{"compound": "hexagonal ReB2", "space_group": "P63/mmc", "measured": "C66 = 241 GPa (hexagonal ReB2 type, 295 K, resonant ultrasound spectroscopy)", "method": "r²SCAN", "elastic constant C66 [GPa]": 258}
{"compound": "szomolnokite (FeSO₄·H₂O)", "space_group": "#15", "method": "r²SCAN", "elastic constant C66 [GPa]": 29.8}
{"compound": "BeTe", "space_group": "F-43m", "method": "r²SCAN", "elastic constant C66 [GPa]": 52.0}
{"compound": "BeAl2O4", "space_group": "Pnma", "method": "r²SCAN", "elastic constant C66 [GPa]": 150}